First-principles data

| crystal | symmetry | system | functional | remark | result | experiment |
|---|---|---|---|---|---|---|
| SnPbBr4 | R-3m, rhombohedral | - | rev-vdW-DF2 | - | average volume per atom 35 Å3/atom | - |
| TiHfN2 | P4/mmm, tetragonal | - | DFT (PBE) | - | DOS within ~0.4 eV of EF 0.386 states/eV per atom | - |
| hafnium titanate | P-4m2, tetragonal | at the lattice parameters of HfZrO4 | GW (G0W0 from PBE) | - | theoretical smallest valence-to-conduction band gap at the same k-point 3.594 eV | - |
| In2Cu2CoNi | P-6m2, hexagonal | - | DFT (PBE) | - | ΔEf 0.1 eV atom⁻¹ | - |
| Cs2LiCoF6 | P-3m1 | - | PBE+U | - | ΔEf -2.8 eV atom⁻¹ | - |
| Al2CuRu | P4/mmm, tetragonal | - | TPSS | doubtful: it includes the strain energy of another functional's geometry | ΔEf -0.5 eV atom⁻¹ | - |
| GaAlN2 | Pmn21 | - | DFT (PBEsol) | - | direction-averaged hole mass mh (harmonic mean) 0.617 m0 | - |
| AgCsF3 | I4/mcm, tetragonal | - | DFT (PBE) | - | average volume per atom 19 Å3/atom | volume = 17.94 Å³/atom (diffraction) |
| Bi2FeAlO6 | R3 | +2% uniaxial strain along [0001] | PW91 | - | theoretical band-gap energy 0.9 eV | - |
| Ni2Sb2S3Se3 | R3, rhombohedral | - | r²SCAN+rVV10 | - | calculated density 5.345 g/cm^3; mean NN distance 2.434 angstrom; a 6.201 angstrom; cell parameter along the c axis 19.43 angstrom; average of the 4 shortest interatomic distances from the Sb site 2.710 angstrom | - |
| MoN | P63/mmc | -0.8% biaxial strain in the (0001) plane | r2SCAN meta-GGA | - | theoretical band-gap energy 0.0 eV | unstrained MoN (P63mc): band gap = 0 eV (a metal, no gap) |
| Cr6YGe6 | P6/mmm, hexagonal | uniaxially strained by +1% along [0001], zero transverse strain | DFT (PBEsol) | - | DOS within ~0.4 eV of EF 0.806 states/eV per atom; energy difference ΔE with respect to the unstrained lattice 1.528 meV atom⁻¹; uniaxial stress (+ tensile, − compressive) 3.917 GPa | - |
| fcc cobalt | - | - | LAK | - | DOS within ~0.2 eV of EF 0.625 states/eV per atom; mean Fermi velocity ⟨vF⟩ 5.373 10⁵ m/s; degree of spin polarisation around EF -61.15 %; shear modulus (VRH average) 94.59 GPa; aggregate Young's modulus Y (VRH) 242.3 GPa; C11 242.1 GPa | Young's modulus = 199.7 GPa (β (fcc), 298 K), C11 = 225 GPa (298 K); Co (ε, hexagonal, P63/mmc): shear modulus = 76 GPa |
| 6R-calcium digermanide | R-3m, rhombohedral | - | DFT (PBE) | - | bulk modulus 50 GPa | - |
| molybdenum sulfide selenide | C2/m, monoclinic | (100) in-plane biaxial strain of +2%, no out-of-plane cell relaxation | PBE+D3(BJ) | - | theoretical smallest valence-to-conduction band gap at the same k-point 1.303 eV | - |
| cubic perovskite cesium lead trichloride | - | - | vdW-DF2 | - | shear modulus (VRH average) 10.51 GPa; aggregate Young's modulus Y (VRH) 27.77 GPa; C11 57.54 GPa; C12 10.02 GPa; C44 5.65 GPa | shear modulus = 5.67 GPa (cubic perovskite, 323 K, Hill average of single-crystal constants, pulse ultrasonic elastic constants), C44 = 5.04 GPa (by ultrasound) |